Task: estimate the LDA result for ZrHfNi2Ge4 [P4mm].
Answer: DOS near E_F (about ±0.2 eV) 0.599 states/eV per atom

Q: What does r2SCAN give for TaZrWMo [F-43m, #216]?
A: The DOS near E_F (about ±0.2 eV) is 1.131 states/eV per atom, the average v_F is 5.529 10⁵ m/s, the G_Hill is 51.63 GPa, the Young's modulus (Voigt–Reuss–Hill average) is 142.8 GPa, the second-order elastic constant C11 is 293.6 GPa and the second-order elastic constant C12 is 158.7 GPa.

Q: What does HSE06 give for Co₂Ir₂Ni [Cm, #8]?
A: The calculated bandgap is 0.00 eV.

Q: What does PBEsol give for ScCo2Sn [Fm-3m] (at 20 GPa) (remark: without LO-TO splitting)?
A: The highest Γ-point phonon frequency is 311 cm^-1.

Task: estimate the PBEsol result for Nb4C2SiSn [P-6m2].
Answer: volume 14.6 Å³/atom

Q: What does PBEsol+DMFT give for VPt [Pm-3m, #221]?
A: The maximum long-time d-shell magnetic moment in the paramagnetic phase is 1.668 μB, the maximum short-time (τ = 0) d-shell moment is 2.420 μB and the mass enhancement m*/m is 2.550.

Q: What does LDA give for ordered Hg₀.₅Cd₀.₅Se₀.₅Te₀.₅ [I2₁2₁2₁, #24]?
A: The calculated bandgap is 0.00 eV.

Q: What does r2SCAN+D3(BJ) give for SrPtTeO6 [P312] (remark: without LO-TO splitting)?
A: The highest Γ-point phonon frequency is 682 cm^-1.

Q: What does PET-OMAD-S (machine-learned potential) give for Be₅Sc [P6/mmm, #191]?
A: The second-order elastic constant C44 is 131.6 GPa, the Poisson's ratio (Voigt–Reuss–Hill average) is 0.138, the longitudinal sound velocity v_l (polycrystalline) is 9.752 km s⁻¹, the v_t (polycrystal) is 6.320 km s⁻¹ and the elastic-constant Debye temperature T_D is 950.2 K.

Task: estimate the r2SCAN result for Sr₃Ca₃PbS₈ [R-3m, #166].
Answer: volumetric mass density 3.518 g cm⁻³, mean nearest-neighbour (NN) spacing 2.819 angstrom, lattice constant a 8.211 angstrom, lattice constant c 20.53 angstrom and mean bond length between the Pb site and its 6 nearest neighbours 2.714 angstrom

Q: What does r2SCAN give for ScB₄N₅ [I-4m2, #119] (on the lattice of AlB4N5)?
A: The lowest zone-center optical phonon frequency (negative if imaginary) is -119.1 cm^-1.

Task: estimate the Hartree-Fock result for BaAg₂Se₂ [I4₁/amd, #141] (remark: without LO-TO splitting).
Answer: highest Γ-point phonon frequency 211 cm^-1

Task: estimate the LDA result for h-MgO [P63/mmc] (-1.5% biaxial strain in the (11-20) plane).
Answer: calculated minimum direct band gap 3.478 eV
As measured, unstrained MgO (Fm-3m) has a band gap of 7.67 eV (ground-state structure, not zinc-blende).

Task: estimate the PET-OMat-S (machine-learned potential) result for W₂Au₃Zn [P4/mmm, #123].
Answer: enthalpy of formation 0.25 eV atom⁻¹

Q: What does r2SCAN give for Ta2AlCo5 [C222] (+1.2% uniaxial strain along [100])?
A: The volume is 12.7 Å³/atom.

Q: What does HSE06 give for HfTiMoNi [P4mm, #99]?
A: The DOS near E_F (about ±0.2 eV) is 0.608 states/eV per atom.

Q: What does r2SCAN give for HfTi₂In [P4/mmm, #123]?
A: The ρλ along the c-axis is 12.68 10⁻¹⁶ Ω m².

Task: estimate the HSE06 result for SrTe [P63/mmc].
Answer: calculated minimum direct band gap 2.910 eV
Experimentally, SrTe (Fm-3m) has a smallest direct gap of 3.6 eV (optical spectroscopy).

Task: estimate the r2SCAN result for Mg4ZnSSeTe3 [Cm].
Answer: lattice constant a 14.47 angstrom, b 4.323 angstrom, lattice constant c 10.65 angstrom, volumetric mass density 3.786 g cm⁻³, mean nearest-neighbour (NN) spacing 2.571 angstrom and cell angle beta (conventional cell) 120.2 deg

Q: What does r2SCAN-L give for Ca₂PtN₂ [I4/mmm, #139]?
A: The enthalpy of formation is -0.84 eV atom⁻¹.

Task: estimate the HSE12 result for Zr3ScAg4 [I4mm].
Answer: DOS near E_F (about ±0.2 eV) 0.458 states/eV per atom

Task: estimate the LDA result for Au [I4/mmm, #139] (remark: doubtful: it relaxed to a cell whose proportions differ from the given one's by over 8%).
Answer: volume 16.8 Å³/atom
Experiment gives Au (Fm-3m) a volume of 16.96 Å³/atom (diffraction).

Task: estimate the rVV10 result for HfZrTiS6 [Cm] (+2.4% uniaxial strain along [010]).
Answer: volume 22.2 Å³/atom

Q: What does PBEsol give for La2ZnNiSb2 [P-6m2]?
A: The lowest zone-center optical phonon frequency (negative if imaginary) is -72.76 cm^-1.

Q: What does r2SCAN give for Y₂ScCu₃O₆ [C2/m, #12]?
A: The mean Cu–neighbor distance (2 nearest neighbors) is 1.813 angstrom.

Task: estimate the N12 result for CsRbK2OI2 [I4mm] (remark: without LO-TO splitting).
Answer: highest Γ-point phonon frequency 271 cm^-1

Task: estimate the PBEsol result for MgAs2 [Pna21].
Answer: volume 26.8 Å³/atom

Task: estimate the vdW-DF3-opt1 result for HfNbAsP [P6₃mc, #186] (remark: doubtful: it includes the strain energy of another functional's geometry).
Answer: enthalpy of formation -0.99 eV atom⁻¹

Task: estimate the rVV10 result for ordered TiTaSe₀.₅S₀.₅ [Imma, #74].
Answer: bulk modulus K 68 GPa

Task: estimate the HSE06 result for YIn₆GaN₈ [P3m1, #156].
Answer: calculated minimum direct band gap 1.123 eV

Task: estimate the SevenNet-0 (machine-learned potential) result for Rb₄H₂O₂BrCl [Pm, #6].
Answer: G_Hill 6.80 GPa, Young's modulus (Voigt–Reuss–Hill average) 17.67 GPa, maximum zone-centre phonon frequency ω_max of the modelled cell 3720 cm^-1, mixing energy relative to Rb₂HOBr and Rb₂HOCl in the P21/m structure 1.631 meV atom⁻¹, Poisson's ratio (Voigt–Reuss–Hill average) 0.298 and longitudinal sound velocity v_l (polycrystalline) 2.787 km s⁻¹

Q: What does PBEsol give for alpha-PbO2-type GeO₂ (+5.4% shear strain between [001] and [010])?
A: The lowest zone-center optical phonon frequency (negative if imaginary) is 173.7 cm^-1.